K$_{2}$TaNbO$_{6}$ (space group P$\bar{3}$1c); PW91 (remark: doubtful); effective mass of electrons 2.32 mₑ
Ti2Si3C5 (space group P3m1), +1% uniaxial strain along [0001]; PBEsol (remark: doubtful); total (electronic + ionic) dielectric constant 18.3
beta-Si3N4 (space group P63/m), +1.5% shear strain between [1-100] and [11-20]; PET-OMat-S (machine-learned potential); strain energy 0.839 meV atom⁻¹; τ$_{shear}$ 1.684 GPa
α-SnO (space group P4/nmm), -1% biaxial strain in the (001) plane; r2SCAN+rVV10; DOS near E$_{F}$ (about ±0.2 eV) 0.041 states/eV per atom
SrCaTi$_{2}$O$_{6}$ (space group I$\bar{4}$2m); PBE (remark: doubtful); hole effective mass (harmonic mean over directions) 1.975 mₑ
beta-cristobalite SiO$_{2}$ (space group I$\bar{4}$2d); PBE; calculated E$_{g}$ 5.71 eV [measured: SiO2 (phase not stated): band gap 9.0 eV (indirect)]
2H-SnS$_{2}$ (space group P$\bar{3}$m1), +4.5% [11$\bar{2}$0]/[1$\bar{1}$00] shear strain; GW (G₀W₀@PBE); calculated direct band gap 2.574 eV [measured: unstrained SnS2 (P-3m1): smallest direct gap 2.88 eV (optical measurement)]
fluorite-type CoSi2 (space group Fm-3m), +0.8% biaxial strain in the (001) plane; PBEsol (remark: without LO-TO splitting); ω$_{max}$(Γ) 349 1/cm
SnHfS$_{2}$Se$_{2}$ (space group P3m1), lattice parameters set to SnPtS$_{2}$Se$_{2}$ values; HSE06@PBE; calculated E$_{g}$ 0.98 eV
ReMo3S4Se4 (space group P3m1); PBE+D3(BJ); lattice parameter a 3.199 Å; c 24.70 Å; crystal density 6.964 g/cm³; mean nearest-neighbour distance 2.440 Å
BiPO$_{4}$ (space group Pbcn); PBE; average volume per atom 12.7 Å3/atom [measured: BiPO4 (P21/m): volume 13.44 Å³/atom (diffraction)]
AuCu3-type YIn$_{3}$ (space group Pm$\bar{3}$m); r2SCAN (remark: doubtful); mean Fermi velocity ⟨v$_{F}$⟩ 6.803 10⁵ m/s